Computed values

* ordered Hf0.5Zr0.5PtPd2 (space group P4/mmm, tetragonal): GGA-PBEsol V/N 15.7 A^3/atom
* PbHgSe2 (space group P4/mmm): BEEF-vdW V/N 28.9 A^3/atom
* CaYSeS (space group P4mm, tetragonal): GGA-PBEsol V/N 22.4 A^3/atom
* CrMnAl2 (space group P4/mmm, tetragonal): PET-OMat-S (machine-learned potential) V/N 13.5 A^3/atom
* ordered In0.6Al0.4P0.6As0.4 (space group R3m, rhombohedral), at 1 gigapascals: GGA-PBEsol V/N 24.0 A^3/atom
* Ru2NiAl2 (space group I4mm, tetragonal), uniaxially strained by +1.2% along [001]: r²SCAN V/N 12.8 A^3/atom
* ZrMnZn3Hg (space group R3m, rhombohedral), uniaxially strained by +1.6% along [0001]: GGA-PBEsol V/N 15.9 A^3/atom
* LaPdPb (space group P-6m2): GGA-PBEsol V/N 24.9 A^3/atom
* divanadium carbide (V2C) (space group P-3m1, trigonal): TPSS V/N 10.8 A^3/atom; vs observed: V2C (Pbcn): volume = 10.99 Å³/atom (diffraction)
* Mn3FePb2F12 (space group C2, monoclinic): r²SCAN V/N 15.3 A^3/atom
* WMo10 (space group C2/m, monoclinic): PET-OMat-S (machine-learned potential) V/N 15.8 A^3/atom
* MnCoSn (space group Cmcm): PET-OMat-S (machine-learned potential) V/N 14.8 A^3/atom